Computed values

compound	space group	experimental value	theory	remark	enthalpy of formation [eV/atom]
Sr2CuS3	P-6	-	DFT (PBE)	-	-1.1
VGaCGe	R3m	-	SevenNet-l3i5 (machine-learned potential)	-	0.2
Hg$_6$S$_2$Se$_3$Te	P3m1	-	DFT (PBEsol)	-	-0.2
TiBi$_2$BeO$_6$	P4mm	-	DFT-LDA	doubtful: it includes the strain energy of another functional's geometry	-2.3
rutile HfO$_2$	-	HfO2 (phase not stated): formation enthalpy -1145.5 kJ/mol	PW91	-	-3.6
SnBaO$_3$	P6$_3$/mmc	-	DFT (PBE)	doubtful	-1.9
Pb4ZrO6	R-3c	-	r2SCAN meta-GGA	doubtful: it includes the strain energy of another functional's geometry	-1.8
Al$_2$YLaO$_6$	R32	-	DFT-LDA	-	-3.7
YNaF$_4$	R$\bar{3}$m	YNaF4 (alloy, P-6): formation enthalpy -2311 kJ/mol (298 K, oxide melt solution calorimetry)	PET-MAD-S 1.6+D3(BJ) (machine-learned potential)	-	-4.0
FeMnAs$_2$O$_6$	Cm	-	DFT (PBE)	-	-1.2
HfSn3S8	I-42m	-	r2SCAN meta-GGA	doubtful: it includes the strain energy of another functional's geometry	-0.6
MgSiN$_2$	R3m	-	DFT-LDA	-	-1.1